[r2SCAN+D3(BJ)] SrSc2O4 in C2/m: electron effective mass = 1.86 m₀
[r²SCAN] Ag₂InSbSe₄ in Aem2: electron effective mass = 0.44 m₀
[GGA-PBEsol] Cs₃K₂AgSb₂ in R3̄m, (101̄0) biaxial strain, ε = -3.6%: electron effective mass = 0.20 m₀
[r²SCAN] MgHgZnSe₃ in P6₃mc, 6 GPa: electron effective mass = 0.11 m₀
[GGA-PBEsol] AgBi₂S₃Cl in P2₁/m, (001) biaxial strain, ε = -2%: electron effective mass = 0.35 m₀
[r2SCAN+rVV10] ordered Pb₂CdO₂Br₀.₅Cl₁.₅ in P1: electron effective mass = 0.47 m₀
[GGA-PBEsol] CsSbH in C2/m (remark: doubtful: the gap is so narrow that the bands may be inverted): electron effective mass = 0.44 m₀
[r2SCAN+D3(BJ)] S₈O (cyclooctasulfur monoxide) in Pca2₁, 6 GPa: electron effective mass = 1.14 m₀
[GGA-PBEsol] LiMgBN2 in I-4m2: electron effective mass = 0.48 m₀
[LDA+SOC] WS₂ (tungsten disulphide) in P6̄m2: electron effective mass = 0.56 m₀
[mBJ] Na₅H₄F in R3̄m: electron effective mass = 0.66 m₀
[mBJ] Al₅Sb₃Te₃ in Pmm2: electron effective mass = 0.24 m₀
[r²SCAN] CaPbTi₂O₆ in Amm2: electron effective mass = 0.81 m₀
[r²SCAN] Cu₂ZnSnS₄ (copper zinc tin sulfide) in I4̄, 16 GPa: electron effective mass = 0.17 m₀
[r2SCAN+D3(BJ)-ATM] C₅H₅ClIAs in P2₁/m: electron effective mass = 1.68 m₀
[TPSS] 15R-ZnS in R3m, +4.5% biaxial strain in the (0001) plane: electron effective mass = 0.17 m₀ [measured: unstrained ZnS (F-43m): electron mass 0.2 m_e (infrared cyclotron resonance in pulsed fields)]
[rev-vdW-DF2] COS in R3m: electron effective mass = 1.55 m₀
[GGA-PBEsol] Ag₂Se (silver(I) selenide) in Pn3̄m: electron effective mass = 0.26 m₀ [measured: Ag2Se (P212121): electron mass 0.32 m_e]
[HSE] NaBaAgGeS4 in I-4 (remark: doubtful): electron effective mass = 0.29 m₀
[rev-vdW-DF2] ordered Ga₀.₅Al₀.₅Se in P6̄m2, (0001) biaxial strain, ε = -3%: electron effective mass = 0.56 m₀
[r²SCAN] ordered CaAgBiSe₁.₅S₁.₅ in Pm (remark: doubtful): electron effective mass = 0.48 m₀
[GGA-PBEsol] Li₂HgGeS₃Se in Cm: electron effective mass = 0.19 m₀
[r²SCAN] chalcopyrite CuGaTe2 in I-42d, +1.5% uniaxial strain along [100]: electron effective mass = 0.07 m₀
[HISS] C₃₄H₄₄ in P1̄, 1 GPa: electron effective mass = 3.24 m₀